| formula | space group | case | theory | remark | calculated band-gap energy [eV] | measured |
|---|---|---|---|---|---|---|
| Ru2CoNiSi8 | C2/m, #12 | - | r2SCAN meta-GGA | - | 0.0 | - |
| ZrSSe | - | two-dimensional (2D) nanosheet | HSE06 hybrid DFT | - | 1.7 | - |
| orthorhombic zinc germanium dinitride | - | under biaxial strain of +0.5% in the (001) plane | DFT (PBE) | - | 1.6 | unstrained ZnGeN2 (beta-NaFeO2-type orthorhombic, Pna21): band gap 3.4 eV (powder, UV-vis diffuse reflectance) |
| In2GaAl3P6 | P-4m2, #115 | under biaxial strain of -1% in the (110) plane | HSE06@PBE | - | 2.2 | - |
| TaVO5 | Cmcm, #63 | - | HSE06 hybrid DFT | - | 2.2 | - |
| Hf3TiO8 | Immm, #71 | - | DFT (PBE) | - | 2.8 | - |
| LiCaN | Pnma, #62 | under biaxial strain of -1% in the (001) plane | DFT (PBEsol) | - | 1.5 | - |
| α-PbO2-type titanium(IV) oxide | - | - | MS2 | - | 3.1 | TiO2 (Pbcn): band gap 3.18 eV (powder, nanostructure, valence-loss EELS and UV-VIS diffuse reflectance) |
| TiSiO4 (titanium orthosilicate) | F-43m, #216 | under biaxial strain of -1.5% in the (001) plane | LDA+U | - | 4.3 | - |
| BaSrZr2O6 | Amm2, #38 | +3.38% shear, axes [100] and [010] | HSE06@PBE | - | 5.0 | - |
| YMn2O4 | C2/c, #15 | - | PW91 | not the ground state | 0.7 | - |
| B20 RuGe | - | uniaxial [110] strain of -1% | DFT (PBEsol) | doubtful: the gap is so narrow that the bands may be crossed or inverted | 0.1 | unstrained RuGe (B20 cubic, P213): band gap 0.15 eV (ceramic, electrical resistivity) |